{"formula": "Heusler Co2MnGa", "sg": "Fm-3m", "experiment": "Debye temperature 360 K (L21 full Heusler, single crystal, calorimetric, specific heat)", "xc": "PBEsol", "ΘD (elastic) [K]": 486.1}
{"formula": "MgHg5S3Se3", "sg": "P3m1", "xc": "PET-MAD-S 1.6 (machine-learned potential)", "bulk modulus [GPa]": 50}
{"formula": "AgNa3O2", "sg": "R-3m", "experiment": "AgNa3O2 (Ibam): volume 14.74 Å³/atom (diffraction)", "xc": "PBEsol", "volume [Å³/atom]": 20}
{"formula": "Sc₂InN₃", "sg": "P3̄m1", "xc": "SevenNet-0 (machine-learned potential)", "remark": "without LO-TO splitting", "ω_max(Γ) [cm⁻¹]": 569}
{"formula": "Sn₄SOSeTe", "sg": "Pm", "xc": "rVV10", "remark": "doubtful: the gap is so narrow that the bands may be inverted", "me* [m_e]": 0.25}
{"formula": "ordered In₀.₅Al₀.₅N", "sg": "P3m1", "case": "ε_[0001] = +1.5%, uniaxial", "experiment": "In0.5Al0.5N (alloy, wurtzite, P63mc): optical gap 2.56 eV (film, sputtered on sapphire, degenerate n-type 10^20-10^21 cm-3, Burstein-Moss shifted)", "xc": "revPBE", "theoretical bandgap [eV]": 0.7}
{"formula": "ordered Ba₀.₅Sr₀.₅TiO₃", "sg": "Amm2", "case": "biaxially strained by +3% in the (001) plane, cell otherwise fixed", "xc": "rigid-ion Morse (force field)", "remark": "doubtful", "strain-induced change in total energy [meV per atom]": 23.08, "average in-plane stress (tensile positive) [GPa]": 9.129}
{"formula": "FeB-type TiSi", "sg": "Pnma", "case": "+3% uniaxial strain along [010], other dimensions held", "xc": "PBE", "remark": "doubtful", "density of states N(E) averaged over approximately EF ± 0.2 eV [states/eV per atom]": 0.316}
{"formula": "Co4GeSi3", "sg": "R3", "case": "-1% uniaxial strain along [11-20]", "xc": "SevenNet-0 (machine-learned potential)", "strain-induced change in total energy [meV per atom]": 0.752, "uniaxial stress (+ tensile, − compressive) [GPa]": -2.160}
{"formula": "GeBi₂Te₄", "case": "2D form, +1% uniaxial strain along the shortest lattice vector", "xc": "PBE", "strain-induced change in total energy [meV per atom]": 0.447, "2D uniaxial stress σ (positive in tension) [N/m]": 0.691}
{"formula": "Ni₆BPb₂", "sg": "P6̄2m", "xc": "PBE", "formation energy per atom [eV atom⁻¹]": 0.1}
{"formula": "Si3Ge2Sn", "sg": "P3m1", "case": "+3.6% biaxial strain in the (0001) plane", "xc": "LDA", "volume [Å³/atom]": 24}
{"formula": "LuPtSn", "sg": "P-62m", "case": "+3% biaxial strain in the (0001) plane, other dimensions held", "xc": "PET-MAD-S 1.6 (machine-learned potential)", "strain-induced change in total energy [meV per atom]": 27.36, "average in-plane stress (tensile positive) [GPa]": 6.618}
{"formula": "ordered Ta₀.₅Nb₀.₅N", "sg": "Imm2", "case": "-3% equibiaxial strain in (001)", "xc": "PBE", "remark": "doubtful: the gap is so narrow that the bands may be crossed or inverted", "theoretical Eg (direct) [eV]": 0.997}
{"formula": "D022 VNi₃", "xc": "WC", "density of states N(E) averaged over approximately EF ± 0.2 eV [states/eV per atom]": 0.660, "Fermi-surface average of vF [10⁵ m/s]": 2.738}
{"formula": "ordered Sn₀.₅Si₀.₂₅Ge₀.₂₅O₂", "sg": "Immm", "case": "+2% equibiaxial strain in (001)", "xc": "PBE", "volume [Å³/atom]": 11}
{"formula": "SrGa₂Se₄ (strontium selenogallate)", "sg": "Cccm", "case": "+1.2% equibiaxial strain in (010)", "xc": "PBEsol", "volume [Å³/atom]": 27}
{"formula": "ordered NaTa₀.₅Nb₀.₅O₃", "sg": "R3", "case": "ε_[0001] = -0.5%, uniaxial", "xc": "HSE06@PBE", "theoretical bandgap [eV]": 4.5}
{"formula": "Ni₃B (trinickel boride)", "sg": "Pnma", "case": "+2.4% axial strain along [010] at fixed cross-section", "xc": "PBEsol", "density of states N(E) averaged over approximately EF ± 0.4 eV [states/eV per atom]": 0.904, "strain-induced change in total energy [meV per atom]": 5.517, "uniaxial stress (+ tensile, − compressive) [GPa]": 7.848}
{"formula": "ordered Mg₀.₅Cd₀.₅SnO₃", "sg": "R3", "case": "+2% equibiaxial strain in (0001)", "xc": "MACE-MPA-0 (machine-learned potential)", "strain-induced change in total energy [meV per atom]": 9.459, "average in-plane stress (tensile positive) [GPa]": 6.008}
{"formula": "Zn2In2O5", "sg": "P63/mmc", "xc": "SevenNet-0 (machine-learned potential)", "softest optical mode frequency at q = 0 (negative if unstable) [cm⁻¹]": 31.91}
{"formula": "Al₂B₄N₅P", "sg": "P3m1", "xc": "optB88-vdW", "remark": "doubtful: the k-mesh, or the interpolation on it, may be too coarse", "density of states N(E) averaged over approximately EF ± 0.4 eV [states/eV per atom]": 0.165}
{"formula": "Pb₃HfNb₂O₉", "sg": "Cmmm", "xc": "PBEsol", "volume [Å³/atom]": 13}
{"formula": "YLuAl₂O₆", "sg": "P3̄m1", "case": "-1.2% equibiaxial strain in (0001)", "xc": "MACE-MPA-0 (machine-learned potential)", "softest optical mode frequency at q = 0 (negative if unstable) [cm⁻¹]": 94.81}